Calculated properties

We ran SevenNet-0 (machine-learned potential) on TaMn5 (P-62m) and found that its elastic constant C44 is 46.23 GPa, its Poisson's ratio (Hill average) is 0.416, its longitudinal speed of sound in a polycrystal is 5.466 km/s, its transverse speed of sound in a polycrystal is 2.073 km/s and its elastic Debye temperature is 304.5 K.

When Zn3Be3S4Te2 (P3m1) is calculated with PET-OMat-S (machine-learned potential), the elastic constant C44 is 29.92 GPa, the Poisson's ratio (Hill average) is 0.265, the longitudinal speed of sound in a polycrystal is 5.183 km/s, the transverse speed of sound in a polycrystal is 2.929 km/s and the elastic Debye temperature is 356.9 K.

When Co4MoHf5 (P4/mmm) is calculated with SevenNet-l3i5 (machine-learned potential), the elastic constant C44 is 15.95 GPa, the Poisson's ratio (Hill average) is 0.429, the longitudinal speed of sound in a polycrystal is 3.957 km/s, the transverse speed of sound in a polycrystal is 1.398 km/s and the elastic Debye temperature is 186.6 K.

We ran Stillinger-Weber (force field) on ordered Hg0.5Zn0.5S0.25Te0.75 (R3m) and found that its elastic constant C44 is 17.77 GPa, its Poisson's ratio (Hill average) is 0.357, its longitudinal speed of sound in a polycrystal is 3.258 km/s, its transverse speed of sound in a polycrystal is 1.537 km/s and its elastic Debye temperature is 169.1 K.

When ZrRuCoGa (F-43m) is calculated with optPBE-vdW, the elastic constant C44 is 80.63 GPa, the Poisson's ratio (Hill average) is 0.305, the longitudinal speed of sound in a polycrystal is 5.631 km/s, the transverse speed of sound in a polycrystal is 2.983 km/s and the elastic Debye temperature is 403.4 K.

When MoV2NiO6 (R3) is calculated with MACE-MPA-0 (machine-learned potential) (remark: not the ground state; doubtful: it relaxed to a cell whose proportions differ from the given one's by over 8%), the elastic constant C44 is 63.21 GPa, the Poisson's ratio (Hill average) is 0.358, the longitudinal speed of sound in a polycrystal is 6.660 km/s, the transverse speed of sound in a polycrystal is 3.133 km/s and the elastic Debye temperature is 472.0 K.

We ran PET-OMat-S (machine-learned potential) on VRb3SeTe3 (R3m) and found that its elastic constant C44 is 8.32 GPa, its Poisson's ratio (Hill average) is 0.243, its longitudinal speed of sound in a polycrystal is 2.395 km/s, its transverse speed of sound in a polycrystal is 1.396 km/s and its elastic Debye temperature is 132.1 K.

When Ag2FeCuP2O8 (P-4) is calculated with r2SCAN meta-GGA, the elastic constant C44 is 20.59 GPa, the largest spin moment on one atom is 3.630 μB and the Poisson's ratio (Hill average) is 0.353.

We ran PET-OMat-S (machine-learned potential) on RbCoO2 (P63/mmc) and found that its elastic constant C44 is 52.18 GPa, its Poisson's ratio (Hill average) is 0.179, its longitudinal speed of sound in a polycrystal is 6.077 km/s, its transverse speed of sound in a polycrystal is 3.801 km/s and its elastic Debye temperature is 538.0 K.

When Mn2FeZnC (P4/mmm) is calculated with PET-OMat-S (machine-learned potential), the elastic constant C44 is 59.10 GPa, the Poisson's ratio (Hill average) is 0.295, the longitudinal speed of sound in a polycrystal is 5.772 km/s, the transverse speed of sound in a polycrystal is 3.113 km/s and the elastic Debye temperature is 464.2 K.

When PtBi (P63/mmc) is measured, the Debye temperature is 158 K (from the low-temperature heat capacity, on a single crystal). We ran PET-OMat-S (machine-learned potential) on platinum monobismuthide (P6_3/mmc) (keeping the PtSb lattice) and found that its elastic constant C44 is 46.58 GPa, its Poisson's ratio (Hill average) is 0.409, its longitudinal speed of sound in a polycrystal is 3.611 km/s, its transverse speed of sound in a polycrystal is 1.415 km/s and its elastic Debye temperature is 172.1 K.

When AlHg2LiSe4 (I-4) is calculated with SevenNet-l3i5 (machine-learned potential), the elastic constant C44 is 17.93 GPa, the Poisson's ratio (Hill average) is 0.331, the longitudinal speed of sound in a polycrystal is 3.059 km/s, the transverse speed of sound in a polycrystal is 1.536 km/s and the elastic Debye temperature is 170.9 K.

We ran PET-MAD-S 1.6 (machine-learned potential) on WCu2MgN4 (I-42m) and found that its elastic constant C44 is 60.82 GPa, its Poisson's ratio (Hill average) is 0.362, its longitudinal speed of sound in a polycrystal is 5.439 km/s, its transverse speed of sound in a polycrystal is 2.529 km/s and its elastic Debye temperature is 372.4 K.

When Si4CGe3 (P3m1) is calculated with SevenNet-l3i5 (machine-learned potential), the elastic constant C44 is 31.03 GPa, the Poisson's ratio (Hill average) is 0.329, the Vickers hardness (empirical estimate) is 4.178 GPa, the longitudinal speed of sound in a polycrystal is 5.380 km/s, the transverse speed of sound in a polycrystal is 2.715 km/s and the elastic Debye temperature is 340.1 K.

When ordered NaTa0.5Nb0.5O3 (R3) is calculated with MACE-MPA-0 (machine-learned potential), the elastic constant C44 is 47.42 GPa, the Poisson's ratio (Hill average) is 0.278, the longitudinal speed of sound in a polycrystal is 5.805 km/s, the transverse speed of sound in a polycrystal is 3.219 km/s and the elastic Debye temperature is 461.1 K.

We ran PET-OMAD-S (machine-learned potential) on Ga2CuTe4 (I-42m) (input cell in Fmm2, No. 42) and found that its elastic constant C44 is 23.40 GPa, its Poisson's ratio (Hill average) is 0.312, its longitudinal speed of sound in a polycrystal is 3.040 km/s, its transverse speed of sound in a polycrystal is 1.588 km/s and its elastic Debye temperature is 174.0 K.

When AuCoLa2C (P4/mmm) is calculated with r2SCAN meta-GGA, the elastic constant C44 is 22.54 GPa, the Poisson's ratio (Hill average) is 0.322, the longitudinal speed of sound in a polycrystal is 4.229 km/s, the transverse speed of sound in a polycrystal is 2.167 km/s and the elastic Debye temperature is 262.1 K.

We ran DFT (PBEsol) on RhCoZnAl (F-43m) and found that its elastic constant C44 is 122.5 GPa, its Poisson's ratio (Hill average) is 0.291, its longitudinal speed of sound in a polycrystal is 6.169 km/s, its transverse speed of sound in a polycrystal is 3.350 km/s and its elastic Debye temperature is 482.2 K.

When PdIr5 (P4/mmm) (keeping the Pt5Pd lattice) is calculated with PET-OMat-S (machine-learned potential), the elastic constant C44 is 125.4 GPa, the Poisson's ratio (Hill average) is 0.254, the longitudinal speed of sound in a polycrystal is 4.439 km/s, the transverse speed of sound in a polycrystal is 2.548 km/s and the elastic Debye temperature is 337.6 K.

We ran PET-OMat-S (machine-learned potential) on IrHf2Si2 (P4/mbm) and found that its elastic constant C44 is 111.4 GPa, its Poisson's ratio (Hill average) is 0.260, its longitudinal speed of sound in a polycrystal is 5.053 km/s, its transverse speed of sound in a polycrystal is 2.879 km/s and its elastic Debye temperature is 375.0 K.

We ran MACE-MPA-0 (machine-learned potential) on CuCo3LuC (P6/mmm) and found that its elastic constant C44 is 62.65 GPa, its Poisson's ratio (Hill average) is 0.319, its longitudinal speed of sound in a polycrystal is 4.930 km/s, its transverse speed of sound in a polycrystal is 2.539 km/s and its elastic Debye temperature is 369.8 K.

We ran PET-OMat-S (machine-learned potential) on MgZrBi (P4/nmm) and found that its elastic constant C44 is 12.66 GPa, its Poisson's ratio (Hill average) is 0.367, its longitudinal speed of sound in a polycrystal is 3.580 km/s, its transverse speed of sound in a polycrystal is 1.643 km/s and its elastic Debye temperature is 188.3 K.

We ran MACE-MPA-0 (machine-learned potential) on In2CoSc3 (P4/mmm) and found that its elastic constant C44 is 53.24 GPa, its Poisson's ratio (Hill average) is 0.286, its longitudinal speed of sound in a polycrystal is 4.633 km/s, its transverse speed of sound in a polycrystal is 2.538 km/s and its elastic Debye temperature is 310.0 K.

When NbW5 (P4/mmm) is calculated with PET-MAD-S 1.6 (machine-learned potential), the elastic constant C44 is 104.9 GPa, the Poisson's ratio (Hill average) is 0.282, the longitudinal speed of sound in a polycrystal is 4.538 km/s, the transverse speed of sound in a polycrystal is 2.502 km/s and the elastic Debye temperature is 327.4 K.

We ran EAM (force field) on CuAg5 (P4/mmm) and found that its elastic constant C44 is 49.90 GPa, its Poisson's ratio (Hill average) is 0.364, its longitudinal speed of sound in a polycrystal is 3.886 km/s, its transverse speed of sound in a polycrystal is 1.796 km/s and its elastic Debye temperature is 237.2 K.

When Ga2PbPt2 (P6_3/mmc) is calculated with PET-MAD-S 1.6 (machine-learned potential), the elastic constant C44 is 52.52 GPa, the Poisson's ratio (Hill average) is 0.351, the longitudinal speed of sound in a polycrystal is 3.483 km/s, the transverse speed of sound in a polycrystal is 1.670 km/s and the elastic Debye temperature is 207.6 K.

We ran Stillinger-Weber (force field) on ordered Hg0.6Zn0.4Se (R3m) and found that its elastic constant C44 is 17.62 GPa, its Poisson's ratio (Hill average) is 0.332, its longitudinal speed of sound in a polycrystal is 3.462 km/s, its transverse speed of sound in a polycrystal is 1.738 km/s and its elastic Debye temperature is 196.4 K.

We ran r2SCAN meta-GGA on Be3MgTe4 (P-43m) and found that its elastic constant C44 is 35.12 GPa, its Poisson's ratio (Hill average) is 0.271, its longitudinal speed of sound in a polycrystal is 4.457 km/s, its transverse speed of sound in a polycrystal is 2.500 km/s and its elastic Debye temperature is 281.9 K.

We ran DFT (PBEsol) on PtCo6Ir (P-6m2) and found that its elastic constant C44 is 110.7 GPa, its Poisson's ratio (Hill average) is 0.296, its longitudinal speed of sound in a polycrystal is 5.432 km/s, its transverse speed of sound in a polycrystal is 2.923 km/s and its elastic Debye temperature is 430.1 K.

We ran PET-OMat-S (machine-learned potential) on Ag3CoSr4 (R-3m) (remark: not the ground state) and found that its elastic constant C44 is 13.60 GPa, its Poisson's ratio (Hill average) is 0.279, its longitudinal speed of sound in a polycrystal is 2.907 km/s, its transverse speed of sound in a polycrystal is 1.609 km/s and its elastic Debye temperature is 173.8 K.

When UPd2Sn3 (P6/mmm) is calculated with PET-OMat-S (machine-learned potential) (remark: not the ground state), the elastic constant C44 is 16.44 GPa, the Poisson's ratio (Hill average) is 0.377, the longitudinal speed of sound in a polycrystal is 3.346 km/s, the transverse speed of sound in a polycrystal is 1.487 km/s and the elastic Debye temperature is 176.4 K.

When Al4Pt2W (R-3m) is calculated with MACE-MPA-0 (machine-learned potential), the elastic constant C44 is 85.96 GPa, the highest zone-centre vibration of the computed cell is 338.4 cm⁻¹, the Poisson's ratio (Hill average) is 0.302, the longitudinal speed of sound in a polycrystal is 5.350 km/s, the transverse speed of sound in a polycrystal is 2.850 km/s and the elastic Debye temperature is 379.5 K.